At the r2SCAN+rVV10 level, Al₂MnSi in P4₂/mnm shows a surface energy of the most stable facet and termination of 1.55 J m⁻² and a Φ (lowest-energy face, lowest-energy termination) of 4.08 eV.

At the r2SCAN+rVV10 level, the (130) face of Ti₄ON₄ in I4/m shows a surface formation energy of 1.58 J m⁻².

According to r2SCAN+U, Fe₈Co₃ZnO₁₆ in Cm has a largest atom-resolved magnetic moment of 3.97 Bohr magnetons, a saturation magnetisation μ_0M_s of 0.74 T and an energy of the lowest non-ferromagnetic order relative to the ferromagnetic state of -171 meV per magnetic atom.

At the r2SCAN level, CsCl-type PdHf shows a heat of formation of -0.60 eV atom⁻¹. When PdHf (Cmcm) is measured, the formation enthalpy is -134.8 kJ/mol (high-temperature mixing calorimetry at 1400 K).